DFT results

monoclinic ZrHfO4 in #7 / MACE-MPA-0 (machine-learned potential) / atomic volume 12 A^3/atom
ZrTi5N4O6 in Cm, +0.5% biaxial strain in the (001) plane / MACE-MPA-0+D3(BJ) (machine-learned potential) / strain energy E_s 0.622 meV per atom / mean in-plane normal stress in the tension-positive convention 1.656 GPa
K5LiSe3 in P-62m / PET-OMat-S (machine-learned potential) / minimum optical phonon frequency ω_min at the Γ point (imaginary modes negative) 32.04 cm⁻¹
Sc3AlN4 in Pmmm, +0.75% biaxial strain in the (100) plane / DFT (PBEsol) / strain energy E_s 1.715 meV per atom / mean in-plane normal stress in the tension-positive convention 3.700 GPa
tetragonal CoRuMo2 in #123, on the lattice of Ta2RuCo / MACE-MPA-0 (machine-learned potential) (remark: without LO-TO splitting) / highest phonon wavenumber at q = 0 (without LO–TO splitting) 118 cm⁻¹
orthorhombic AlGa3N2Sb2 in #35 / PET-MAD-S 1.6 (machine-learned potential) / atomic volume 18 A^3/atom
orthorhombic GeTi3C3Sn in #47 / rSCAN / density of states within about 0.2 eV of the Fermi energy 0.230 states/eV per atom
tetragonal perovskite NbKO3, -0.75% uniaxial strain along [110] / PET-OMAD-S (machine-learned potential) / strain energy E_s 0.554 meV per atom / uniaxial stress σ (positive in tension) -1.807 GPa
trigonal Cd2SrAs2 in #164, -2.4% biaxial strain in the (0001) plane / DFT (PBEsol) / atomic volume 24 A^3/atom
MoWO6, 2D sheet, +2.4% biaxial strain in its plane / DFT (LDA) / hole effective mass m_h* harmonically averaged over directions 1.255 mₑ
β-Si3N4, -2% uniaxial strain along [1-100] / DFT (PBE) / lattice constant c 2.934 Å / density 3.159 g/cm³ / avg. NN distance r_NN 1.737 Å / shortest N–neighbor distance in the first coordination shell 1.731 Å / maximum distance from N to its first-shell neighbors 1.749 Å / mean strain normal to the load axis 0.549 %; vs experiment: unstrained Si3N4 (P63/m): density 3.2 g/cm³ (ceramic, hot-pressed, >95% Si3N4); unstrained Si3N4 (β, P63/m): a = 7.608, c = 2.91 Å
tetragonal ZrHfN2 in #123, +3% biaxial strain in the (100) plane / vdW-DF-C09 / density of states within about 0.2 eV of the Fermi energy 0.302 states/eV per atom / average Fermi velocity 10.20 10⁵ m/s
trigonal CSi5 in #156 / DFT (PBEsol) / atomic volume 17 A^3/atom
VPtSe4 in P2/m, at 6 GPa / DFT (PBE) / calculated band gap 0.0 eV
Ag2VCrO4 in P2/c / PBE+U / largest local magnetic moment (spin contribution) 2.930 μB
WSSe, sheet / hybrid DFT (HSE06) / calculated lowest direct bandgap 2.110 eV
Na2TiMoO6 in Pmm2 / PET-OMat-S (machine-learned potential) / atomic volume 12 A^3/atom
monoclinic V3Sb2O8 in #14 / PBE+U / atomic volume 15 A^3/atom
L10 AgAu, -3% uniaxial strain along [100] / PBE+D3(BJ) / density of states within about 0.2 eV of the Fermi energy 0.256 states/eV per atom / average Fermi velocity 12.97 10⁵ m/s / uniaxial stress σ (positive in tension) -5.675 GPa
tetragonal PtNiCo2 in #139 / SevenNet-0 (machine-learned potential) (remark: without LO-TO splitting) / highest phonon wavenumber at q = 0 (without LO–TO splitting) 208 cm⁻¹
monoclinic AlScY2N4 in #10 / RPBE / atomic volume 13 A^3/atom
trigonal HgSn2SeTe2 in #164, -1.5% biaxial strain in the (0001) plane / revPBE / density of states within about 0.2 eV of the Fermi energy 0.430 states/eV per atom
Ta2TiVC4 in P2/m, -2% biaxial strain in the (010) plane / rev-vdW-DF2 / density of states within about 0.2 eV of the Fermi energy 0.403 states/eV per atom
InSe, 2D sheet / DFT (PBE) (remark: without LO-TO splitting) / highest phonon wavenumber at q = 0 (without LO–TO splitting) 217 cm⁻¹
orthorhombic SnTi2Ba3O9 in #65, -1.2% uniaxial strain along [100] / DFT (PBE) (remark: doubtful) / conduction-band effective mass 1.55 mₑ
orthorhombic Zn5SSe3Te in #44 / DFT (PBEsol) / conduction-band effective mass 0.10 mₑ
rhombohedral B4N3P in #166, +3% shear strain between [1-100] and [11-20] / r2SCAN+D3(BJ) / conduction-band effective mass 0.70 mₑ
orthorhombic BiSbS2I2 in #31, +1.5% uniaxial strain along [100] / HSE06+D3(BJ) / calculated lowest direct bandgap 2.349 eV
tetragonal SnO, -2.25% biaxial strain in the (001) plane / PBE+D3(BJ) (remark: without LO-TO splitting) / highest phonon wavenumber at q = 0 (without LO–TO splitting) 489 cm⁻¹
orthorhombic TiNiGePb in #31 / DFT (r2SCAN) / density of states within about 0.2 eV of the Fermi energy 0.375 states/eV per atom
1T-HfSe2 / GW (G₀W₀@PBE) / calculated band gap 0.9 eV; vs experiment: band gap 1.13 eV (1T octahedral layered)
face-centered cubic Ti / PET-MAD-S 1.6 (machine-learned potential) / atomic volume 18 A^3/atom; vs experiment: Ti (P63/mmc): volume 17.64 Å³/atom (diffraction)